CdO in Fm$\bar{3}$m, No. 225 was studied in GGA-PBEsol, where its TO phonon at Γ equals 253 cm⁻¹. When it is measured, the zone-centre TO phonon is 270 cm⁻¹ (cubic).
Within HSE, full-Heusler Co$_2$FeGa is found to have an energy of formation of -0.25 eV/atom. Measurements on it find a formation enthalpy of -103 kJ/mol (give or take 0.027, at 298 K, by direct synthesis calorimetry).
EuSe$_2$ in I4/mcm, No. 140 was studied in GGA-PBE, where its volume equals 26.1 Å³/atom.
Al$_2$Fe$_3$O$_{12}$Si$_3$ in Ia$\bar{3}$d, No. 230 was studied in PBE0, where its spin moment of Fe equals 3.58 μB.
Within r²SCANh, AgI$_3$O$_9$Pd in P$\bar{1}$, No. 2 is found to have a theoretical band gap of 2.90 eV.
Within rev-vdW-DF2, BaV$_2$O$_6$·H$_2$O in P2$_1$2$_1$2$_1$, No. 19 is found to have an elastic constant C33 of 35.5 GPa, an elastic constant C44 of 15.2 GPa and an elastic constant C66 of 26.3 GPa.
LiH in Fm-3m was studied in HSE06+D3, where its highest phonon at Γ with LO-TO splitting equals 1206 cm⁻¹ and its LO phonon at Γ equals 1206 cm⁻¹. Measurements on it find a zone-centre LO phonon of 1120 cm⁻¹ (natural Li, infrared reflectivity).
CaCl2-type Br$_2$Ca was studied in revTPSS, where its volume equals 33.5 Å³/atom. In the lab, it shows a volume of 32.74 Å³/atom (diffraction).
Within revPBE+D3, Cr3Si-type Mo$_3$Si is found to have a volume of 14.1 Å³/atom. Experiment gives it a volume of 14.61 Å³/atom (diffraction).
S$_3$Th$_2$ in Pnma, No. 62 was studied in rev-vdW-DF2, where its lattice constant a equals 10.856 Å, its lattice constant b equals 3.921 Å and its lattice constant c equals 10.821 Å. In the lab, it shows a = 10.99, b = 3.96, c = 10.85 Å (diffraction, on the paper's own axes).
Within HSE, BaF$_4$Mg in Cmc2$_1$, No. 36 is found to have a theoretical band gap of 9.16 eV. In the lab, BaF4Mg (Cmc21) shows an optical gap of 9.5 eV (absorption onset from transmission and excitation spectra).
Within HSE06+D3, K2Ce(PO4)2 in I41/amd is found to have a volume of 15.5 Å³/atom. Experiment gives it a volume of 15.86 Å³/atom (diffraction).
Within revPBE+D3, B1 CNb (remark: without LO-TO splitting) is found to have a top optical phonon of 556 cm-1. When it is measured, the zone-centre TO phonon is 17 THz (zone-centre optical mode, TO and LO not distinguished).
Cu$_2$Mg in Fd$\bar{3}$m, No. 227 was studied in BEEF-vdW, where its lattice constant a equals 7.119 Å. Experiment gives it a = 7.05 Å (cubic Laves, Cu2Mg type).
Within GGA-PBEsol, columbite-type CaNb$_2$O$_6$ (remark: of the electrons alone, at long wavelengths) is found to have a refractive index of 2.18 and a birefringence of 0.136. As measured, CaNb2O6 (Pbcn) has a refractive index of 2.07 (fersmite, single crystal, least principal value).
AlI$_3$ in P2$_1$/c, No. 14 was studied in PET-OMat (a learned potential that was trained on PBE), at its own relaxed structure and not DFT's, where its volume equals 54.8 Å³/atom. When it is measured, the volume is 41.17 Å³/atom (diffraction).